Calculated properties

At the rev-vdW-DF2 level, MnRuP$_2$ (space group #11) shows a density of states within about 0.2 eV of the Fermi level of 0.590 states/eV per atom.
According to DFT-PBE, BNbSi$_2$ (space group #160) (pressurized to 8 GPa) has a density of states within about 0.2 eV of the Fermi level of 0.422 states/eV per atom and a mean Fermi velocity of 5.217 10⁵ m/s.
According to AM05, Co$_5$Mo$_3$ (space group #155) (using the W$_5$Mo$_3$ cell parameters) (remark: doubtful) has a density of states within about 0.2 eV of the Fermi level of 1.355 states/eV per atom.
According to DFT-PBEsol, ordered Si$_{0.5}$Ge$_{0.25}$Sn$_{0.25}$ (space group #160) (under uniaxial strain of +1% in the [0001] direction) has a density of states within about 0.2 eV of the Fermi level of 0.067 states/eV per atom.
According to PW91, Ru2RhNiAl4 (space group R-3m) (-1% uniaxial strain along [0001]) has a density of states within about 0.2 eV of the Fermi level of 0.193 states/eV per atom, an energy relative to the unstrained cell of 1.233 meV/atom and a uniaxial stress, positive in tension of -3.044 GPa.
According to LAK, TaNbAsP (space group Imm2) (at 7.5 GPa) has a density of states within about 0.2 eV of the Fermi level of 0.141 states/eV per atom.
At the DFT-r2SCAN level, C49 zirconium disilicide shows a density of states within about 0.2 eV of the Fermi level of 0.221 states/eV per atom.
According to DFT-PBE, monoclinic CuF2 (space group P21/c) (remark: not the ground state; doubtful) has a density of states within about 0.2 eV of the Fermi level of 0.256 states/eV per atom and a spin polarisation near the Fermi level of -53.97 %.
In the lab, MnS (Fm-3m) shows an ordered moment of 4.54 μB (for Mn, at 4.2 K, by neutron diffraction). According to DFT-r2SCAN, manganese monosulfide (MnS) (space group #225) (remark: not the ground state) has a density of states within about 0.2 eV of the Fermi level of 0.110 states/eV per atom, a spin polarisation near the Fermi level of 26.86 % and a largest spin moment on one atom of 4.456 μB.
At the DFT-PBEsol level, ordered W$_{0.5}$Mo$_{0.5}$N (space group #194) shows a density of states within about 0.2 eV of the Fermi level of 0.357 states/eV per atom, a shear modulus (Hill average) of 227.6 GPa, a Young's modulus (Hill average) of 573.4 GPa, an elastic constant C11 of 668.6 GPa, an elastic constant C12 of 246.2 GPa and an elastic constant C13 of 236.2 GPa.
At the DFT-PBEsol level, hexagonal niobium disilicide shows a density of states within about 0.2 eV of the Fermi level of 0.380 states/eV per atom.
At the DFT-r2SCAN level, Mg$_6$LuSc (space group #187) shows a density of states within about 0.2 eV of the Fermi level of 0.803 states/eV per atom.
According to DFT-r2SCAN, CsCl-type ZrRu (pressurized to 8 GPa) has a density of states within about 0.2 eV of the Fermi level of 0.255 states/eV per atom.
According to DFT-PBEsol, MnCoPdNi (space group Pmmm) (+0.5% biaxial strain in the (001) plane) has a density of states within about 0.2 eV of the Fermi level of 1.245 states/eV per atom, a spin polarisation near the Fermi level of -13.10 %, a largest spin moment on one atom of 3.160 μB, an energy relative to the unstrained cell of 0.281 meV/atom and a mean in-plane stress, positive in tension of 1.121 GPa.
According to DFT (LDA), marcasite-type nickel diarsenide has a density of states within about 0.2 eV of the Fermi level of 0.399 states/eV per atom and an energy relative to the C2/c structure of -146.7 meV/atom.
At the PBEsol+D3(BJ) level, Cd2PbZnO4 (space group Amm2) (at 6 GPa) shows a density of states within about 0.2 eV of the Fermi level of 0.115 states/eV per atom.
According to WC, Ta$_3$W$_3$N$_4$ (space group #99) (under uniaxial strain of +0.75% in the [001] direction) has a density of states within about 0.2 eV of the Fermi level of 0.273 states/eV per atom.
At the DFT-r2SCAN level, LiPt$_2$Sn (space group #194) (biaxially strained by +1.5% in the (0001) plane) (remark: doubtful) shows a density of states within about 0.2 eV of the Fermi level of 0.357 states/eV per atom and an energy relative to the unstrained cell of 5.616 meV/atom.
According to DFT-r2SCAN, Fe$_3$ZnC (space group #221) ((001) in-plane biaxial strain of +1.6%, no out-of-plane cell relaxation) has a density of states within about 0.2 eV of the Fermi level of 0.801 states/eV per atom, a spin polarisation near the Fermi level of -61.40 % and a largest spin moment on one atom of 2.518 μB.
According to DFT-PBEsol, LaAu (space group Cmcm) (at 2 GPa) has a density of states within about 0.2 eV of the Fermi level of 0.706 states/eV per atom and a mean Fermi velocity of 4.479 10⁵ m/s.
At the DFT-r2SCAN level, CaIn (space group #221) (under uniaxial strain of -1% in the [111] direction) shows a density of states within about 0.2 eV of the Fermi level of 0.442 states/eV per atom, a mean Fermi velocity of 9.588 10⁵ m/s, an energy relative to the unstrained cell of 0.824 meV/atom and a uniaxial stress, positive in tension of -0.900 GPa.
According to WC, ZnY (space group #221) (using the MgY cell parameters) has a density of states within about 0.2 eV of the Fermi level of 1.126 states/eV per atom and a mean Fermi velocity of 3.316 10⁵ m/s.
According to DFT (LDA), TlYSn$_2$O$_6$ (space group #121) has a density of states within about 0.2 eV of the Fermi level of 0.043 states/eV per atom.
According to DFT-PBEsol, Cs$_2$AgGaCl$_6$ (space group #123) (pressurized to 4 GPa) has a density of states within about 0.2 eV of the Fermi level of 0.102 states/eV per atom.